DFT results

At the PBE+U level, Mg₂Mn₃O₈ (space group Pmn2₁) shows a maximum local spin moment of 3.120 μ_B.

According to PW91, Ni₃Cu₃Sn₂ (space group Amm2) has a mean density of states in a window of roughly ±0.2 eV centred on EF of 0.522 states/eV per atom.

At the GGA-PBE level, a two-dimensional crystal of ZrSSe shows a directionally averaged hole effective mass (harmonic mean) of 0.211 m_e.

At the GGA-PBE level, CuNdO₂ (space group I4₁/amd) (remark: doubtful) shows a D(EF) of 0.364 states/eV per atom.

At the GGA-PBEsol level, Co3Pt (space group Pm-3m) (at 10 GPa) (remark: without LO-TO splitting) shows a highest optical phonon frequency at Γ of 249 cm^-1.

At the GGA-PBE level, ordered Hg₀.₂₅Zn₀.₇₅Se₀.₅Te₀.₅ (space group P3m1) shows a compression modulus of 45 GPa.

At the r²SCAN level, GeTi₃O₈ (space group P312) (-4.5% uniaxial deformation along [0001]) shows a mean atomic volume of 22.7 Å³/atom.

At the GGA-PBEsol level, PtPdAu₂ (space group P2/m) (+1.5% uniaxial deformation along [100]) (remark: doubtful: the average over energy may be far from the value at the Fermi level itself, and can even change the other way) shows a mean density of states in a window of roughly ±0.4 eV centred on EF of 0.656 states/eV per atom.

At the PET-OMAD-S (machine-learned potential) level, ordered Na₀.₅Li₀.₅S (space group P6₃/mmc) (+1.6% uniaxial deformation along [11̄00]) shows a strain energy per atom of 0.631 meV atom⁻¹ and a uniaxial tensile stress (negative in compression) of 0.663 GPa.

At the GFN1-xTB (tight binding) level, InGa₂N₃ (space group I4̄m2) shows a mean atomic volume of 14.2 Å³/atom.

According to PET-OMat-S (machine-learned potential), Hf₃Co₄Ni₂Si₆ (space group C2/m) (remark: without LO-TO splitting) has a highest optical phonon frequency at Γ of 506 cm^-1.

According to SevenNet-0 (machine-learned potential), Cu₆AlSn (space group Pmm2) has a lowest Γ-point phonon frequency excluding acoustic modes (imaginary reported as negative) of 72.85 cm^-1.

According to PET-OMat-S (machine-learned potential), ordered In₀.₂₅Ga₀.₂₅Al₀.₅P (space group Cm) has a mean atomic volume of 22.1 Å³/atom.

At the PBE+D3 level, Ag6SnBi (space group Pmm2) (remark: doubtful: it includes the strain energy of another functional's geometry) shows an E_form of 0.03 eV per atom.

At the GGA-PBE level, CaMgF4 (space group Cmc21) (at 8 GPa) shows a mean atomic volume of 11.7 Å³/atom.

According to r²SCAN, cubic perovskite PbTiO₃ (initial space group: Pm-3m) (remark: doubtful: it includes the strain energy of another functional's geometry) has a structural energy difference relative to the P4mm form of 27.51 meV atom⁻¹.

At the AM05 level, a two-dimensional crystal of ordered ZrPCl₀.₅Br₀.₅ (strained -2% along both in-plane axes) shows a theoretical band gap of 0.00 eV.

According to vdW-DF-cx, Co₂NiAl₆ (space group P3̄m1) has a mean density of states in a window of roughly ±0.2 eV centred on EF of 0.616 states/eV per atom.

At the GGA-PBEsol level, Li₃Cu₃PAs (space group P3m1) (+2% uniaxial deformation along [11̄00]) shows a mean density of states in a window of roughly ±0.2 eV centred on EF of 0.060 states/eV per atom, a strain energy per atom of 0.109 meV atom⁻¹ and a uniaxial tensile stress (negative in compression) of 0.620 GPa.

According to PET-MAD-S 1.6 (machine-learned potential), a sheet of GaSBr (+0.5% biaxial strain in its plane) has a strain energy per atom of 0.424 meV atom⁻¹ and a mean in-plane 2D stress (positive = tensile) of 0.461 N/m.

At the GGA-PBEsol level, ordered Hf₀.₅Zr₀.₅WCr (space group Imm2) (+1.6% uniaxial deformation along [010]) shows a lattice constant a of 5.087 Å, a cell length b of 5.353 Å, a unit-cell parameter c of 7.199 Å, a volumetric mass density of 12.56 g/cm^3, an average distance from each atom to its closest neighbor of 2.695 Å and a shortest W–X distance (X in the first shell) of 2.577 Å.

At the GGA-PBEsol level, Sc₃GaO₆ (space group R3) (in the unit cell of In₃GaO₆) shows a directionally averaged hole effective mass (harmonic mean) of 1.163 m_e.

According to GGA-PBEsol, ordered Sn₀.₂₅Ge₀.₇₅ (space group P4̄m2) has an elastic constant C33 of 94.41 GPa, an elastic constant C44 of 44.55 GPa, a Poisson's ratio (Voigt–Reuss–Hill average) of 0.244, a Vickers hardness (empirical model) of 5.435 GPa, an aggregate compressional wave velocity VP of 4.423 km/s and a polycrystalline shear wave velocity of 2.572 km/s.

According to GGA-PBEsol, CoNi₃SiGe₃ (space group Pm) has an E_form of -0.42 eV per atom.

According to GGA-PBE, InTaO₄ (space group Cmmm) has a directionally averaged hole effective mass (harmonic mean) of 2.033 m_e.

According to HSE06@PBE, ordered Ge₀.₂₅Si₀.₇₅C (space group P3m1) (-1.5% uniaxial deformation along [0001]) has a theoretical minimum direct band gap of 4.329 eV.

At the GGA-PBE level, ZrAl (space group P4/mmm) (remark: without LO-TO splitting) shows a highest optical phonon frequency at Γ of 276 cm^-1.

At the SevenNet-l3i5 (machine-learned potential) level, Cs₂AgYCl₆ (space group Fm3̄m) (-2% (001) biaxial strain) shows a mean atomic volume of 31.5 Å³/atom.

At the r²SCAN level, AlTaC₂ (space group P6₃mc) shows a theoretical minimum direct band gap of 1.134 eV.

At the PBE+D3(BJ) level, CdCl2 (space group P-3m1) shows a mean atomic volume of 24.9 Å³/atom. Measurements on CdCl2 (R-3m) find a volume of 24.94 Å³/atom (diffraction).

At the PBE0 level, B1 BaSe shows a theoretical band gap of 3.56 eV. As measured, it has a band gap of 3.42 eV (NaCl type, single crystal, 2 K, indirect, X conduction band to Gamma valence band).

According to GGA-PBEsol, Ca3SiSe (space group P3m1) has an E_form of -0.83 eV per atom.